Simulation summary

Q: What does DFT-r2SCAN give for GaAlBN3 (Imm2)?
A: The ΔEf is -0.90 eV/atom.

Task: estimate the DFT-PBEsol result for In2Al5P3Sb4 (R3m).
Answer: ΔEf -0.17 eV/atom

Task: estimate the rev-vdW-DF2 result for In3TePS (P3m1).
Answer: ΔEf -0.29 eV/atom

Task: estimate the DFT (LDA) result for Nb3WS8 (C2/m).
Answer: ΔEf -1.27 eV/atom

Task: estimate the PET-MAD-S 1.6+D3(BJ) (machine-learned potential) result for In4SeS5 (Cm).
Answer: ΔEf -0.80 eV/atom

Task: estimate the DFT-r2SCAN result for MgHfZn (P4/nmm).
Answer: ΔEf -0.12 eV/atom

Q: What does DFT-PBEsol give for Y3Pt2CuAl3 (P-62m)?
A: The ΔEf is -0.91 eV/atom.

Q: What does DFT (LDA) give for ZrTaNiSi3 (Amm2)?
A: The ΔEf is -0.54 eV/atom.

Task: estimate the DFT-HSE06 result for CuInSn (R-3m) (remark: doubtful: it includes the strain energy of another functional's geometry).
Answer: ΔEf -0.02 eV/atom

Q: What does DFT-r2SCAN give for Hf2WPd (P4/mmm)?
A: The ΔEf is -0.36 eV/atom.

Q: What does DFT-HSE06 give for ordered Mg0.5Hg0.5S (Cm)?
A: The ΔEf is -0.91 eV/atom.

Task: estimate the PBEsol+D3(BJ) result for Sr2PbO4 (P21/m) (remark: doubtful: it includes the strain energy of another functional's geometry).
Answer: ΔEf -1.99 eV/atom
In experiments on Sr2PbO4 (Pbam), the formation enthalpy is -2.317 eV/atom (powder, 298.15 K, isoperibol solution calorimetry in 6M HCl).

Q: What does DFT-r2SCAN give for Pt4AuCuSn2 (Amm2)?
A: The ΔEf is -0.25 eV/atom.

Q: What does DFT (LDA) give for CaAgMgSi2 (I-4m2)?
A: The ΔEf is -0.41 eV/atom.

Task: estimate the PET-OMAD-S (machine-learned potential) result for Sb3Al2AsN2P2 (Cm).
Answer: ΔEf -0.02 eV/atom

Task: estimate the LDA+SOC result for CaMgBiH (P4/nmm).
Answer: ΔEf -0.61 eV/atom